First-principles data

[LDA (VWN)] Ni6FeHf (P4/mmm): density of states within about 0.2 eV of the Fermi level = 0.546 states/eV per atom, spin polarisation near the Fermi level = -27.15 %, largest spin moment on one atom = 2.931 μB
[LDA] IrBaSiO6 (P312): density of states within about 0.2 eV of the Fermi level = 0.758 states/eV per atom, spin polarisation near the Fermi level = 15.21 %, largest spin moment on one atom = 0.355 μB
[r2SCAN] La4Ni8CuAgSb6 (I-42m): density = 8.243 g/cm³, mean distance to the nearest neighbour = 2.652 Å, lattice constant a = 6.235 Å, lattice constant c = 19.97 Å, mean distance from the Cu site to its 4 nearest neighbours = 2.415 Å
[r²SCAN+D3(BJ)-ATM] C22H32Te4 (P-1): lowest optical phonon at the zone centre (negative if imaginary) = 21.04 cm⁻¹
[HSE06] SnPb4S3Se2 (I4/mmm), +2% [110] uniaxial strain: volume = 27.7 Å³/atom
[r2SCAN] ScYCs2Te4 (P-3m1): elastic Debye temperature = 185.2 K
[r2SCAN] RhBa3C3N3 (P63/m), external pressure of 8 GPa: lattice constant a = 8.904 Å, lattice constant c = 5.586 Å, density = 5.134 g/cm³, mean distance to the nearest neighbour = 1.711 Å, shortest distance from C to its first shell of neighbours = 1.226 Å, longest distance from C to its first shell of neighbours = 1.226 Å; vs experimental value: RhBa3C3N3 (P63/m) at ambient pressure: a = 9.233, c = 5.816 Å (293 K, synchrotron powder diffraction)
[MN12-SX] C6H3F3 (C2/c), external pressure of 2 GPa: calculated smallest direct gap = 5.596 eV
[PBEsol] FeMnB8 (P2/m): formation energy = -0.28 eV/atom
[BLYP] Mg4SSe2Te (Fmm2): calculated band gap = 2.37 eV
[r2SCAN] NaScS2O8 (C2/m): median energy of the optical transitions = 12.02 eV
[r²SCAN+SOC] MgZnGaAl2 (I4mm): density of states within about 0.2 eV of the Fermi level = 0.222 states/eV per atom
[PBEsol] PbRuNbLi (F-43m): bulk modulus = 155 GPa
[PET-MAD-S 1.6 (machine-learned potential)] AlLaS3 (R-3c), -3% [1-100] uniaxial strain: volume = 20.4 Å³/atom
[SevenNet-0 (machine-learned potential)] Cu15Ir (P-6m2): volume = 12.0 Å³/atom
[PBEsol+SOC] MnFeGe (P63/mmc): density of states within about 0.2 eV of the Fermi level = 0.753 states/eV per atom, largest spin moment on one atom = 2.273 μB, largest orbital moment on one atom, in size = 0.016 μB
[PBEsol] Pd4Mn (P-1): volume = 14.4 Å³/atom
[HSE12] MgInB4 (P6/mmm): density of states within about 0.2 eV of the Fermi level = 0.097 states/eV per atom
[r2SCAN] ordered In0.5Ga0.5P0.25As0.75 (Cc), P1 chemical order, 58% hetero-pairs: formation energy = -0.40 eV/atom
[PET-OMat-S (machine-learned potential)] Ag3Pt3La2 (Amm2), ε_biax = +3.6% in the (001) plane: volume = 21.8 Å³/atom
[PBEsol] CaBaNH (P63mc): onset of strong absorption (10 per μm) = 2.069 eV, reflectance at 589 nm = 31.56 %, refractive index at 589 nm = 3.471, extinction coefficient at 589 nm = 0.542, refractive index at 193 nm = 1.513, extinction coefficient at 193 nm = 1.233
[PBEsol] CoRh2As (I4/mmm), constrained to the Rh2CoSb lattice (remark: doubtful): magnetocrystalline anisotropy (positive for an easy axis) = 0.107 meV/atom
[SevenNet-l3i5 (machine-learned potential)] Hf4C2TeSe (P-6m2): elastic constant C44 = 57.86 GPa, Poisson's ratio (Hill average) = 0.327, longitudinal speed of sound in a polycrystal = 4.605 km/s, transverse speed of sound in a polycrystal = 2.333 km/s, elastic Debye temperature = 303.0 K
[r2SCAN] NdRh6Ge4 (P-6m2), at 16 GPa: density of states within about 0.4 eV of the Fermi level = 0.356 states/eV per atom
[r2SCAN] ordered Ge0.5Si0.5O2 (P-421m), ε_biax = -0.8% in the (001) plane: mean electron effective mass = 0.38 m_e
[HSE06] Mg2MoInO6 (R3), -1% biaxial strain in the (0001) plane: calculated band gap = 0.00 eV
[PBEsol] RhSi2 (Fm-3m): bulk modulus = 174 GPa
[vdW-DF-cx] C4H4Cl2 (P-1): calculated smallest direct gap = 2.878 eV
[r2SCAN] Ga4In3P6As (R3m): formation energy = -0.41 eV/atom
[MS-B86bl] Ru4YSi6 (I-42m) (remark: doubtful: it includes the strain energy of another functional's geometry): formation energy = -0.51 eV/atom
[rev-vdW-DF2] HfS2 (P-3m1), constrained to the PtS2 lattice: elastic constant C33 = 214.1 GPa, elastic constant C44 = 72.53 GPa, Poisson's ratio (Hill average) = 0.295
[PBEsol] KAlTe2 (P42/m): volume = 46.1 Å³/atom